{"formula": "AlCoNi", "sg": "Cmcm", "xc": "GGA-PBEsol", "mean atomic volume [Å³/atom]": 11}
{"formula": "Ta2NbSb", "sg": "P42/mmc", "xc": "r2SCAN meta-GGA", "mean atomic volume [Å³/atom]": 18}
{"formula": "chalcopyrite SnMgP2", "case": "+3.6% strain applied along the [110] axis", "xc": "GGA-PBEsol", "mean atomic volume [Å³/atom]": 25}
{"formula": "MgCd2Sn2Te5", "sg": "I-4m2", "xc": "PET-MAD-S 1.6 (machine-learned potential)", "mean atomic volume [Å³/atom]": 39}
{"formula": "GaCu2Rh", "sg": "P4/mmm", "case": "+1% strain applied along the [110] axis", "xc": "DFT-LDA", "mean atomic volume [Å³/atom]": 12}
{"formula": "ZnNaRb2F6", "sg": "Fm-3m", "xc": "GGA-PBEsol", "mean atomic volume [Å³/atom]": 15}
{"formula": "Au5Si", "sg": "P-62m", "xc": "r2SCAN meta-GGA", "mean atomic volume [Å³/atom]": 17}
{"formula": "Ir2ZnGa", "sg": "Fm-3m", "xc": "PET-OMat-S (machine-learned potential)", "mean atomic volume [Å³/atom]": 14}
{"formula": "Pb2SrTl2Se4", "sg": "C2/m", "xc": "GGA-PBEsol", "mean atomic volume [Å³/atom]": 31}
{"formula": "CuSc3O", "sg": "Pm-3m", "xc": "MS0", "mean atomic volume [Å³/atom]": 16}
{"formula": "cubic BaZrO3", "sg": "Pm-3m", "xc": "r2SCAN meta-GGA", "mean atomic volume [Å³/atom]": 15, "experimental value": "volume = 14.73 Å³/atom (diffraction)"}
{"formula": "Pt2SrBaGe6", "sg": "Amm2", "case": "-1.5% strain applied along the [001] axis", "xc": "r²SCAN+SOC", "mean atomic volume [Å³/atom]": 21}